Computed values

Pb4SnSe4Te in R3m, -1.5% biaxial strain in the (0001) plane by GFN1-xTB (tight binding) => V/N 25.7 Å3/atom
Sn$_{7}$Zr$_{10}$ in P$\bar{3}$1m by PET-OMat-S (machine-learned potential) => V/N 22.8 Å3/atom
4H-ZnS by r²SCAN => V/N 19.6 Å3/atom [expt.: volume 19.81 Å³/atom (4-layer polytype, diffraction)]
TlInBi2 in P4/mmm by GGA-PBEsol => V/N 29.2 Å3/atom
FeB-type TiSi in Pnma, -2% uniaxial strain along [100] by MACE-MPA-0 (machine-learned potential) => V/N 14.6 Å3/atom
In5P2As3 in Cm by GGA-PBEsol => V/N 27.1 Å3/atom
ordered Sn$_{0.125}$Si$_{0.875}$C in R3m by PET-OMAD-S (machine-learned potential) => V/N 11.0 Å3/atom
FeBN2 in P-6m2 by DFT-LDA => V/N 10.1 Å3/atom